Computed values

We ran r2SCAN+rVV10 on Cs₂BeCrCl₆ in P2₁/m and found that its theoretical Eg is 1.28 eV. When La4P3 in I-43d is calculated with PBEsol, the theoretical Eg is 0.00 eV. We ran HSE06 on LaSc(BO₃)₂ in R3̄c and found that its theoretical Eg is 6.85 eV. We ran r²SCAN on Rb₃TaTe₄ in I4̄3m and found that its theoretical Eg is 1.65 eV. When MgAu₂F₈ in P1̄ is calculated with HSE06, the theoretical Eg is 3.37 eV. We ran DD-RSH-CAM with spin-orbit coupling on RbTlSe₂ in I4/mcm and found that its theoretical Eg is 2.22 eV. We ran HSE06 on Mg₂(SeO₃)(TeO₃) in Pmn2₁ and found that its theoretical Eg is 5.04 eV. When Rb₃VSe₄ in Pnma is calculated with r2SCAN+rVV10, the theoretical Eg is 1.54 eV. When Cs3V2Br7 in Cmmm is calculated with r²SCAN, the theoretical Eg is 2.42 eV. When gadolinium orthoferrite (GdFeO₃) is calculated with PBE, the theoretical Eg is 0.61 eV. Experiment gives GdFeO3 (Pnma) a band gap of 2.21 eV (powder, UV-vis absorption). We ran HSE06 on K5NaP2 in P-6m2 and found that its theoretical Eg is 0.75 eV. We ran r2SCAN+U on MgVSi₂O₆ in R3 and found that its theoretical Eg is 3.65 eV.